DFT results

According to HSE06, a 2D sheet of Al₂SSe (biaxially strained in plane by +6%) has an ionization potential of 6.28 eV.
According to PBE, Nb4Ni3Zn5 [P63/mmc] has a unit-cell parameter a of 4.960 Å and a length of lattice vector c of 16.16 Å.
According to PBE, OTaTe [#31] has a cell volume per atom of 18.4 Å³ per atom.
At the PBEsol level, HfN₅Nb₂Ta₂ [#107] (+1.5% biaxial strain parallel to (001)) (remark: doubtful) shows a shortest N nearest-neighbour distance of 2.133 Å.
At the PBEsol level, low cristobalite (O₂Si) shows an electron band mass of 0.54 m0. As measured, O2Si (amorphous) has an electron mass of 0.5 m_e (film, tunnelling effective mass, thermally grown thin oxide, Fowler-Nordheim tunnelling).
According to PBE, HfO₂ [#137] (-0.8% biaxial strain parallel to (001)) has a ΔE vs. the undeformed cell of 2.746 meV atom⁻¹ and a mean in-plane stress (negative in compression) of -4.694 GPa.
According to LDA+U, CdMnO₆Ti₂ [#146] has an electron band mass of 2.29 m0.
According to revPBE, berlinite AlO₄P (applied [0001]–[11-20] shear of +2.25%) has a computed energy gap of 5.74 eV. As measured, unstrained AlO4P (phase not stated) has an optical gap of 8.1 eV.
According to PET-OMat-S (machine-learned potential), Al₂Co₄NbTi [#123] (remark: without LO-TO splitting) has a highest-frequency Γ mode without LO–TO splitting of 386 cm-1.
At the PBEsol level, CHfNTa [#156] shows an electronic density of states near the Fermi level (within about 0.2 eV) of 0.197 states/eV per atom and an average electron speed at the Fermi level of 5.293 10⁵ m/s.
According to PBE, GdScF6 [P-3m1] has a cell volume per atom of 14.2 Å³ per atom.
At the PBE level, Mg7MnAs4 [P-42m] (at 3 GPa) shows an electronic density of states near the Fermi level (within about 0.4 eV) of 0.492 states/eV per atom, a spin polarization near the Fermi level of -35.13 % and a highest spin moment of any atom of 3.075 Bohr magnetons.
At the r2SCAN level, CMoNNb [#160] (-3% biaxial strain parallel to (0001)) shows an electronic density of states near the Fermi level (within about 0.2 eV) of 0.337 states/eV per atom and an average electron speed at the Fermi level of 5.777 10⁵ m/s.
At the LDA level, Co [#225] shows a cell volume per atom of 10.0 Å³ per atom. Experiment gives Co (Fm-3m) a volume of 11.13 Å³/atom (291 K, diffraction).
At the PBEsol level, IrMoO₅ [#38] (-0.8% biaxial strain parallel to (001)) shows an electronic density of states near the Fermi level (within about 0.2 eV) of 0.260 states/eV per atom and a mean in-plane stress (negative in compression) of -4.826 GPa.
According to PBE+U, Ca₃Mn₄NdO₁₂ [#6] has a formation energy from the elements of -2.64 eV/atom.
At the PBE level, gamma-TiH [P42/mmc] shows a formation energy from the elements of -0.37 eV/atom.
At the r2SCAN level, AlBGaN₃ [#156] shows a volumetric mass density of 4.456 g/cm³, an average nearest-neighbor distance ⟨d_NN⟩ of 1.733 Å, a unit-cell parameter a of 2.970 Å, a length of lattice vector c of 7.294 Å and an average nearest-neighbor distance at the 4-coordinate Ga site of 1.900 Å.
According to PBE, CoNi₂Si₆ [#71] has an electronic density of states near the Fermi level (within about 0.2 eV) of 0.142 states/eV per atom.
According to PBEsol+D3(BJ), N₂SiZn [#160] has a computed smallest direct gap of 0.784 eV.
According to PET-OMAD-S (machine-learned potential), cubic AsB [#216] has a cell volume per atom of 13.6 Å³ per atom. Measurements on it find a volume of 13.63 Å³/atom (diffraction).
According to PBE, NbO₆Pb₂Sc [#25] ((010) in-plane biaxial strain of -4.5%, no out-of-plane cell relaxation) (remark: doubtful) has an electron band mass of 1.00 m0.
At the PET-OMat-S (machine-learned potential) level, Co5Cu [P-62m] (+1.2% uniaxial strain along [1-100]) shows a cell volume per atom of 11.0 Å³ per atom.
At the PBE level, O₄PTa [#63] (fixed PVO₄ cell) shows an electronic density of states near the Fermi level (within about 0.4 eV) of 0.525 states/eV per atom.